Computed values

Experiment gives Ru4YP12 (Im-3) a superconducting temperature of 8.5 K (filled skutterudite). Within r2SCAN, filled skutterudite Ru₄YP₁₂ is found to have an electron–phonon coupling constant λ of 0.64, a proportion of the total e-ph coupling strength λ carried by the three lowest-lying branches of 12 %, a T_c of 5.0 K, an anisotropic superconducting transition temperature of 5.8 K, a McMillan superconducting critical temperature of 5.6 K and a T_c^AD of 5.8 K.

Within r2SCAN, SrAu2 (Imma) is found to have an electron–phonon coupling constant λ of 0.31, a proportion of the total e-ph coupling strength λ carried by the three lowest-lying branches of 44 %, a T_c of 0.00 K, an anisotropic superconducting transition temperature of 0.00 K, a Sommerfeld constant γ including the electron-phonon factor (1 + λ) of 2.6 mJ/(K² mol of formula units) and a total DOS at the Fermi level (both spins) of 0.28 per eV per atom.

DyPt4In4 (P63/mmc) was studied in r2SCAN, where its electron–phonon coupling constant λ equals 0.32, its proportion of the total e-ph coupling strength λ carried by the three lowest-lying branches equals 10 %, its superconducting transition temperature neglecting 4f magnetic moments equals 0.00 K, its anisotropic-gap critical temperature with the 4f electrons treated as non-magnetic equals 0.00 K, its Sommerfeld constant γ including the electron-phonon factor (1 + λ) equals 10 mJ/(K² mol of formula units) and its total DOS at the Fermi level (both spins) equals 0.37 per eV per atom.

Within r2SCAN, Sn₄Ir₄Sr₃ (I4̄3m, #217) is found to have an electron–phonon coupling constant λ of 0.64, a proportion of the total e-ph coupling strength λ carried by the three lowest-lying branches of 15 %, a T_c of 2.4 K, an anisotropic superconducting transition temperature of 2.5 K, a McMillan superconducting critical temperature of 2.7 K and a T_c^AD of 2.8 K.

Ti₂PdS₄ (C2/m, #12) was studied in r2SCAN, where its electron–phonon coupling constant λ equals 0.32, its proportion of the total e-ph coupling strength λ carried by the three lowest-lying branches equals 44 %, its T_c equals 0.00 K, its anisotropic superconducting transition temperature equals 0.11 K, its Sommerfeld constant γ including the electron-phonon factor (1 + λ) equals 4.8 mJ/(K² mol of formula units) and its total DOS at the Fermi level (both spins) equals 0.22 per eV per atom.

Within r2SCAN, Ir₂SrGe₂ (I4/mmm, #139) is found to have an electron–phonon coupling constant λ of 0.23, a proportion of the total e-ph coupling strength λ carried by the three lowest-lying branches of 45 %, a T_c of 0.00 K, an anisotropic superconducting transition temperature of 0.00 K, a Sommerfeld constant γ including the electron-phonon factor (1 + λ) of 3.4 mJ/(K² mol of formula units) and a total DOS at the Fermi level (both spins) of 0.23 per eV per atom.

Within PBEsol+SOC, Ir₃ScB (Pm3̄m, #221) is found to have an electron–phonon coupling constant λ of 0.37, a proportion of the total e-ph coupling strength λ carried by the three lowest-lying branches of 43 %, a T_c of 0.15 K, an anisotropic superconducting transition temperature of 0.19 K, a McMillan superconducting critical temperature of 0.15 K and a T_c^AD of 0.15 K.

SnCa₂Ge₂ (P4/mbm, #127) was studied in PBEsol+SOC, where its electron–phonon coupling constant λ equals 0.49, its proportion of the total e-ph coupling strength λ carried by the three lowest-lying branches equals 18 %, its T_c equals 0.78 K, its anisotropic superconducting transition temperature equals 0.84 K, its McMillan superconducting critical temperature equals 0.90 K and its T_c^AD equals 0.92 K.

Ti₇Ga₂O₆ (C2/m, #12) was studied in r2SCAN, where its electron–phonon coupling constant λ equals 0.38, its proportion of the total e-ph coupling strength λ carried by the three lowest-lying branches equals 23 %, its T_c equals 0.29 K, its anisotropic superconducting transition temperature equals 0.32 K, its McMillan superconducting critical temperature equals 0.34 K and its T_c^AD equals 0.35 K.

ZrSc₃N₄ (Cmmm, #65) was studied in r2SCAN, where its electron–phonon coupling constant λ equals 0.28, its proportion of the total e-ph coupling strength λ carried by the three lowest-lying branches equals 11 %, its T_c equals 0.00 K, its anisotropic superconducting transition temperature equals 0.22 K, its Sommerfeld constant γ including the electron-phonon factor (1 + λ) equals 3.7 mJ/(K² mol of formula units) and its total DOS at the Fermi level (both spins) equals 0.15 per eV per atom.

Ti₄N₃ (Cmmm, #65) was studied in r2SCAN, where its electron–phonon coupling constant λ equals 0.45, its proportion of the total e-ph coupling strength λ carried by the three lowest-lying branches equals 28 %, its T_c equals 1.5 K, its anisotropic superconducting transition temperature equals 2.0 K, its McMillan superconducting critical temperature equals 1.7 K and its T_c^AD equals 1.8 K.

Bi₂ZnSr (I4/mmm, #139) was studied in PBEsol+SOC, where its electron–phonon coupling constant λ equals 0.40, its proportion of the total e-ph coupling strength λ carried by the three lowest-lying branches equals 26 %, its T_c equals 0.12 K, its anisotropic superconducting transition temperature equals 0.16 K, its McMillan superconducting critical temperature equals 0.15 K and its T_c^AD equals 0.15 K.

Within r2SCAN, SmB2C2 (P4/mbm) is found to have an electron–phonon coupling constant λ of 0.46, a proportion of the total e-ph coupling strength λ carried by the three lowest-lying branches of 12 %, a superconducting transition temperature neglecting 4f magnetic moments of 1.6 K, an anisotropic-gap critical temperature with the 4f electrons treated as non-magnetic of 1.8 K, a T_c (McMillan, no 4f moments) of 2.0 K and a superconducting transition temperature from the Allen–Dynes equation without 4f moments of 2.0 K.

In₄Sb₃Se (I4̄2m, #121) was studied in PBEsol+SOC, where its electron–phonon coupling constant λ equals 0.38, its proportion of the total e-ph coupling strength λ carried by the three lowest-lying branches equals 36 %, its T_c equals 0.00 K, its anisotropic superconducting transition temperature equals 0.00 K, its Sommerfeld constant γ including the electron-phonon factor (1 + λ) equals 6.8 mJ/(K² mol of formula units) and its total DOS at the Fermi level (both spins) equals 0.26 per eV per atom.

Within r2SCAN, Y₄PSe₂S (P2/m, #10) is found to have an electron–phonon coupling constant λ of 0.34, a proportion of the total e-ph coupling strength λ carried by the three lowest-lying branches of 14 %, a T_c of 0.00 K, an anisotropic superconducting transition temperature of 0.00 K, a Sommerfeld constant γ including the electron-phonon factor (1 + λ) of 8.6 mJ/(K² mol of formula units) and a total DOS at the Fermi level (both spins) of 0.34 per eV per atom.

Al₅CuIrBa (Imm2, #44) was studied in PBEsol+SOC, where its electron–phonon coupling constant λ equals 0.30, its proportion of the total e-ph coupling strength λ carried by the three lowest-lying branches equals 22 %, its T_c equals 0.00 K, its anisotropic superconducting transition temperature equals 0.00 K, its Sommerfeld constant γ including the electron-phonon factor (1 + λ) equals 7.3 mJ/(K² mol of formula units) and its total DOS at the Fermi level (both spins) equals 0.30 per eV per atom.

Within r2SCAN, Hf₂RhN₂ (I4/mmm, #139) is found to have an electron–phonon coupling constant λ of 0.35, a proportion of the total e-ph coupling strength λ carried by the three lowest-lying branches of 47 %, a T_c of 0.00 K, an anisotropic superconducting transition temperature of 0.48 K, a Sommerfeld constant γ including the electron-phonon factor (1 + λ) of 4.1 mJ/(K² mol of formula units) and a total DOS at the Fermi level (both spins) of 0.26 per eV per atom.

Experimentally, Tc2Zr (P63/mmc) has a superconducting temperature of 7.6 K (C14). MgZn2-type Tc₂Zr was studied in r2SCAN, where its electron–phonon coupling constant λ equals 1.19, its proportion of the total e-ph coupling strength λ carried by the three lowest-lying branches equals 20 %, its T_c equals 13 K, its anisotropic superconducting transition temperature equals 13 K, its McMillan superconducting critical temperature equals 13 K and its T_c^AD equals 14 K.

CuYGe (P6₃/mmc, #194) was studied in r2SCAN, where its electron–phonon coupling constant λ equals 0.34, its proportion of the total e-ph coupling strength λ carried by the three lowest-lying branches equals 39 %, its T_c equals 0.00 K, its anisotropic superconducting transition temperature equals 0.11 K, its Sommerfeld constant γ including the electron-phonon factor (1 + λ) equals 3.5 mJ/(K² mol of formula units) and its total DOS at the Fermi level (both spins) equals 0.37 per eV per atom.

Experimentally, Ti2InN (P63/mmc) has a superconducting temperature of 7.3 K (Cr2AlC type, polycrystal, resistivity). Within r2SCAN, Ti2InN (P63/mmc) is found to have an electron–phonon coupling constant λ of 0.44, a proportion of the total e-ph coupling strength λ carried by the three lowest-lying branches of 9 %, a T_c of 1.0 K, an anisotropic superconducting transition temperature of 1.8 K, a McMillan superconducting critical temperature of 1.2 K and a T_c^AD of 1.2 K.

Experiment gives Sn (I41/amd) an electron–phonon coupling constant of 0.6 (by McMillan's formula, inverted McMillan formula from Tc and the Debye temperature) and a superconducting temperature of 3.72 K (bulk). white tin (tin) was studied in r2SCAN, where its electron–phonon coupling constant λ equals 0.78, its proportion of the total e-ph coupling strength λ carried by the three lowest-lying branches equals 61 %, its T_c equals 3.3 K, its anisotropic superconducting transition temperature equals 3.6 K, its McMillan superconducting critical temperature equals 3.6 K and its T_c^AD equals 3.7 K.

Within PBEsol, Co₂CaAs₂ (I4/mmm, #139) is found to have a minority-spin electron-phonon coupling constant λ of 0.24 and an electron–phonon transport coupling constant λ_tr for minority-spin carriers of 0.25.

Within r2SCAN, MgSc₂Ge₂ (P4/mbm, #127) is found to have an electron–phonon coupling constant λ of 0.19, a proportion of the total e-ph coupling strength λ carried by the three lowest-lying branches of 11 %, a T_c of 0.00 K, an anisotropic superconducting transition temperature of 0.00 K, a Sommerfeld constant γ including the electron-phonon factor (1 + λ) of 3.8 mJ/(K² mol of formula units) and a total DOS at the Fermi level (both spins) of 0.27 per eV per atom.

Ni₂LiP₂ (I4/mmm, #139) was studied in r2SCAN, where its electron–phonon coupling constant λ equals 0.38, its proportion of the total e-ph coupling strength λ carried by the three lowest-lying branches equals 44 %, its T_c equals 0.22 K, its anisotropic superconducting transition temperature equals 0.32 K, its McMillan superconducting critical temperature equals 0.26 K and its T_c^AD equals 0.26 K.